Simulation summary

Within HSE06+D3, YbTe (Fm-3m) is found to have a formation enthalpy of -1.88 eV/atom.
fcc Ca (Fm-3m) was studied in r2SCANh, where its bulk elastic modulus equals 18 GPa. Experimentally, Ca (Fm-3m) has a bulk modulus of 17.2 GPa (fcc, 298 K, annealed).
Within revPBE+D3, cubic RuSe₂ is found to have an average volume per atom of 17.2 Å³/atom. Measurements on RuSe2 (Pa-3) find a volume of 17.41 Å³/atom (diffraction).
ferberite (FeWO₄) was studied in revPBE, where its average volume per atom equals 11.5 Å³/atom. Experiment gives it a volume of 11.25 Å³/atom (diffraction).
Within vdW-DF3-opt2, MnP-type CoP is found to have a bulk elastic modulus of 201 GPa.
Within r2SCAN with independent particles and HSE06's gap, where absorption reaches 1 per μm, defect chalcopyrite ZnGa2Se4 (I-4) (on the r2SCAN structure) is found to have a theoretical opt. band gap of 2.55 eV. Experimentally, it has a band gap of 2.47 eV (powder, 295 K, diffuse reflectance).
Within rVV10, Ba₃Er₂P₄S₁₆ (Pbcn) is found to have a formation enthalpy of -1.23 eV/atom.
ZrCl₃ (P6₃/mcm) was studied in DFT (LDA), where its magnetization M equals 0.00 μB/atom.
MoF₅ (C2/m) was studied in DFT-PBE (remark: it relaxed far from the starting structure), where its formation enthalpy equals -2.49 eV/atom. Experiment gives MoF5 (C2/m) a formation enthalpy of -2.392 eV/atom.
hcp Lu was studied in DFT-r2SCAN, where its average volume per atom equals 29.3 Å³/atom. In the lab, it shows a volume of 29.50 Å³/atom (diffraction).
Within HSE06+D3, 1T-TiSe₂ is found to have an elastic modulus C33 of 57.9 GPa, an elastic modulus C44 of 26.5 GPa and an elastic modulus C66 of 51.4 GPa. Experimentally, it has a C33 of 39 GPa (trigonal, single crystal, inelastic neutron scattering), a C44 of 14.3 GPa (trigonal, single crystal, inelastic neutron scattering) and a C66 of 39 GPa (trigonal, single crystal, inelastic neutron scattering).
zinc-blende CuCl (F-43m) was studied in RPBE, where its TO(Γ) frequency equals 98.0 cm^-1. When it is measured, the zone-centre TO phonon is 172 cm⁻¹ (zincblende, probably at 40 K, Raman).
Within r2SCANh, Sc5Ga3 (P63/mcm) is found to have an average volume per atom of 21.1 Å³/atom.
Ti5Ge3 (P63/mcm) was studied in DFT (LDA), where its Ti spin moment equals 0.00 μ_B.
Within BEEF-vdW, LiNiPO₄ (Pnma) is found to have a Ni spin moment of 1.59 μ_B. Measurements on it find an ordered moment of 2.2 μB (olivine, for Ni).
Within DFT-r2SCAN, Li2In2SiS6 (Cc) is found to have a theoretical bandgap energy of 2.63 eV. Measurements on it find a band gap of 3.61 eV.
Within r2SCAN+D4, D022 VAl3 (I4/mmm) is found to have an average volume per atom of 14.3 Å³/atom.
MoSi2-type Hf₂Cu was studied in revPBE, where its formation enthalpy equals -0.16 eV/atom.
Be (P6₃/mmc) was studied in r2SCAN+D4, where its elastic modulus C33 equals 406 GPa, its elastic modulus C44 equals 176 GPa and its elastic modulus C66 equals 153 GPa. As measured, it has a C33 of 336.4 GPa (hcp, single crystal, 298 K), a C44 of 166 GPa (single crystal) and a C66 of 136 GPa (single crystal).
FeSi-type OsSi was studied in DFT-HSE06, where its theoretical bandgap energy equals 1.14 eV. As measured, it has a band gap of 0.34 eV (cubic).
Within DFT (LDA), kyawthuite (BiSbO₄) (C2/c) is found to have a NAC-corrected ω_max at Γ of 751 cm^-1.
alpha-Ta₂C was studied in DFT (LDA), where its average volume per atom equals 13.4 Å³/atom. Experiment gives it a volume of 13.77 Å³/atom (293 K, diffraction).
Within MACE-MPA-0 (a learned potential that was trained on PBE), at its own relaxed structure and not DFT's, rutile TiO₂ is found to have an average volume per atom of 10.7 Å³/atom. When it is measured, the volume is 10.41 Å³/atom (diffraction).
ferroelectric Sn₂P₂S₆ (r²SCAN-relaxed geometry) was studied in G₀W₀@r2SCAN, where its theoretical smallest valence-to-conduction band separation at the same k-point equals 3.36 eV.
cubic perovskite KNiF₃ was studied in BLYP (remark: in its own antiferromagnetic order), where its magnetization M equals 0.00 μB/atom.
ZrIr (Pm-3m) was studied in MACE-MPA-0 (a learned potential that was trained on PBE), at its own relaxed structure and not DFT's, where its formation enthalpy equals -0.76 eV/atom.
Within DFT-HSE06, sodium β-alumina (NaAl₁₁O₁₇) is found to have a formation enthalpy of -3.08 eV/atom.
Within r2SCAN+D3, LaV₂Al₂₀ (Fd3̄m) is found to have a longitudinal sound speed of 7.50 km/s, a vT of 4.49 km/s and a characteristic Debye temperature Θ of 583 K. When it is measured, the Debye temperature is 430 K (CeCr2Al20-type cubic, powder, calorimetric, heat capacity).
Y₅Sn₃ (P6₃/mcm) was studied in PBE+D3, where its formation enthalpy equals -0.82 eV/atom. Experiment gives it a formation enthalpy of -582.4 kJ/mol (calorimetry).
Within r2SCAN+D4, β-Ga₂Se₃ (Cc) is found to have a length of lattice vector a of 6.682 Å, a unit-cell edge length b of 11.720 Å, a length of lattice vector c of 6.661 Å and a β of 108.72 deg. As measured, Ga2Se3 (Cc) has a = 6.661, b = 11.652, c = 6.649 Å (X-ray powder diffraction, on the paper's own axes).
Within revTPSS, rocksalt ZrN (Fm3̄m) is found to have a formation enthalpy of -1.87 eV/atom. Experiment gives it a formation enthalpy of -87 kcal/mol (298 K).
Within revPBE, Cs₃Bi₂I₆Cl₃ (P3̄m1) (remark: it relaxed far from the starting structure) is found to have a formation enthalpy of -1.13 eV/atom.